According to LDA, cubic VFeSb has a softest optical mode frequency at q = 0 (negative if unstable) of 223.6 cm^-1.
At the PET-OMat-S (machine-learned potential) level, TaNbP₂ (#187) (remark: doubtful: it relaxed to a cell whose proportions differ from the given one's by over 8%; without LO-TO splitting) shows a highest optical phonon frequency at Γ of 373 cm^-1.
According to GFN1-xTB (tight binding), Mo₂SSe₃ (#156) (remark: doubtful: it relaxed to a cell whose proportions differ from the given one's by over 8%) has a volume of 19.6 Å³/atom.
At the MEAM (force field) level, MnCo₃ (#187) (remark: without LO-TO splitting) shows a highest optical phonon frequency at Γ of 264 cm^-1.
According to PET-OMAD-S (machine-learned potential), Hg₄SSeTe₂ (#156) (+2.4% uniaxial strain along [0001], other dimensions held) has an E(ε) − E(0) of 4.272 meV per atom and a stress along the uniaxial loading direction (positive for tension) of 1.818 GPa.
According to r²SCAN, Sr₃ZrTi₂O₉ (#65) has a volume of 12.8 Å³/atom.
According to r²SCAN, W6Mo (Fmmm) (+2% biaxial strain in the (010) plane) has a mean density of states in a window of roughly ±0.2 eV centred on EF of 0.454 states/eV per atom, an E(ε) − E(0) of 20.11 meV per atom and a mean in-plane stress σ∥ (positive = tensile) of 9.804 GPa.
According to MACE-MPA-0 (machine-learned potential), stishovite (SiO₂) has an arithmetic mean of the Voigt and Reuss shear moduli of 202.3 GPa, an isotropic Young's modulus in the Voigt–Reuss–Hill (VRH) scheme of 489.4 GPa, a C11 of 410.2 GPa, a C12 of 165.8 GPa, a C13 of 193.1 GPa and a C33 of 682.5 GPa. In experiments on it, the shear modulus is 220 GPa (stishovite, 298 K, Voigt-Reuss-Hill average), the Young's modulus is 536.2 GPa (stishovite), the C11 is 453 GPa (stishovite (rutile structure), 298 K), the C12 is 207 GPa (stishovite, Brillouin scattering), the C13 is 204 GPa (stishovite, Brillouin scattering) and the C33 is 776 GPa (stishovite (rutile structure), 298 K).
At the PBE level, CuFeCoAu (#25) shows a volume of 13.4 Å³/atom.
At the PBE level, anatase TiO₂ (-1.5% uniaxial strain along [001]) shows an average Poisson strain of 0.444 %.
According to PBE+D3(BJ), Bi2Sb2SeTe5 (Cm) has a cell length a of 19.99 Å, a b-axis lattice constant of 4.293 Å, a c-axis length of 7.434 Å, a mass density of 7.235 g/cm3, an avg. NN distance rNN of 2.986 Å and a β angle of the conventional unit cell of 97.37 °.
At the SevenNet-l3i5+D3(BJ) (machine-learned potential) level, LaBiO₃ (#161) shows a volume of 16.9 Å³/atom.
At the r²SCAN level, HfTi3O8 (Immm) (+2.4% biaxial strain in the (001) plane) shows a directional harmonic mean hole mass ⟨1/mh*⟩⁻¹ of 2.121 m_e and a mean in-plane stress σ∥ (positive = tensile) of 13.64 GPa.
According to HSE06@PBE, InGa₂PAs₂ (#44) (-2% biaxial strain in the (001) plane) has a calculated electronic band gap of 1.14 eV.
According to PET-MAD-S 1.6+D3(BJ) (machine-learned potential), Rb₂CsScF₆ (#87) (+2.4% biaxial strain in the (110) plane, other dimensions held) has an E(ε) − E(0) of 6.357 meV per atom and a mean in-plane stress σ∥ (positive = tensile) of 1.995 GPa.
According to MACE-MPA-0+D3(BJ) (machine-learned potential), CsCl-type RbI (#221) (at 1 GPa) has an arithmetic mean of the Voigt and Reuss shear moduli of 10.57 GPa, an isotropic Young's modulus in the Voigt–Reuss–Hill (VRH) scheme of 26.72 GPa and an enthalpy difference with respect to the P63/mmc structure of -55.27 meV per atom. Measurements on RbI (Fm-3m) at ambient pressure find a shear modulus of 5.03 GPa. Measurements on RbI (NaCl structure, Fm-3m) at ambient pressure find a Young's modulus of 13.04 GPa (polycrystal, 298 K, Voigt-Reuss-Hill average of single-crystal constants, from single-crystal elastic constants).
According to MACE-MPA-0 (machine-learned potential), SnGe₂Si₂ (#8) (-3% biaxial strain in the (100) plane, other dimensions held) has an E(ε) − E(0) of 24.17 meV per atom and a mean in-plane stress σ∥ (positive = tensile) of -5.793 GPa.
According to SCAN, bcc Fe has a C12 of 170.7 GPa, a C44 of 42.15 GPa, a maximum atom-resolved spin moment of 2.580 Bohr magnetons, a Poisson's ratio (Voigt–Reuss–Hill average) of 0.435, a vL (polycrystal) of 5.077 km/s and an aggregate shear-wave velocity VS of 1.720 km/s. Measurements on it find a C12 of 140 GPa (α, 298 K), a C44 of 117 GPa (single crystal, 298 K), an ordered moment of 2.22 μB (bcc, for Fe, polarised neutron diffraction), a Poisson's ratio of 0.29 (Armco iron), a longitudinal speed of sound of 5950 m/s (polycrystal, electrolytic) and a transverse speed of sound of 3.24 km/s (polycrystal, 295 K).
At the PBEsol level, a sheet of PdTaNbS6 (+1% biaxial strain in its plane) shows a mean density of states in a window of roughly ±0.2 eV centred on EF of 0.167 states/eV per atom, an E(ε) − E(0) of 1.976 meV per atom and an average in-plane stress (tensile positive) of 1.086 N/m.
According to rigid-ion Morse (force field), BaCaSn₂O₆ (#123) has an arithmetic mean of the Voigt and Reuss shear moduli of 89.58 GPa, an isotropic Young's modulus in the Voigt–Reuss–Hill (VRH) scheme of 225.5 GPa, a C11 of 283.1 GPa, a C12 of 96.58 GPa, a C13 of 89.29 GPa and a C33 of 286.4 GPa.
According to LDA, TiSi2C3 (P3m1) (at 15 GPa) has a mean density of states in a window of roughly ±0.2 eV centred on EF of 0.317 states/eV per atom.
At the PBE level, Al₃BAs₄ (#160) shows a volume of 21.5 Å³/atom.
At the PET-OMAD-S (machine-learned potential) level, Sc4AlN5 (I4/mmm) shows a C44 of 173.2 GPa, a Poisson's ratio (Voigt–Reuss–Hill average) of 0.174, a vL (polycrystal) of 9.878 km/s, an aggregate shear-wave velocity VS of 6.205 km/s and a Debye temperature from elastic constants of 924.3 K.
At the PBE level, Li6SiMoO8 (Pm) (remark: doubtful) shows a directional harmonic mean hole mass ⟨1/mh*⟩⁻¹ of 6.088 m_e.
At the PBE level, Hf2ZrSnO8 (Pmm2) (remark: doubtful) shows a directional harmonic mean hole mass ⟨1/mh*⟩⁻¹ of 1.786 m_e.
At the HSE06@PBE level, Mg₂Cd₃ZnTe₆ (#21) (+1% uniaxial strain along [100], other dimensions held) shows a calculated minimum direct band gap of 1.940 eV.
According to PBEsol, ErVC₂ (#166) has an enthalpy of formation of -0.26 eV/atom.
At the GW (G0W0@PBE) level, ScInN₂ (#123) (+3% uniaxial strain along [001]) shows a calculated electronic band gap of 1.01 eV.
According to PBE+U, Ba₄SrV₅O₁₄ (#164) has a net spin moment of 0.21 μB per atom.
According to PBE0@PBE, LiNbO₃ (#15) has a calculated minimum direct band gap of 6.371 eV. When LiNbO3 (R3c) is measured, the smallest direct gap is 4.3 eV (single crystal, 298 K, direct transition).
According to revTPSS, LiGaO₂ (#123) (remark: doubtful: it includes the strain energy of another functional's geometry) has an enthalpy of formation of -1.88 eV/atom.
According to revTPSS, Mg₃Al₂N₄ (#15) (+2.4% uniaxial strain along [100], other dimensions held) has an electron effective mass of 0.26 m_e.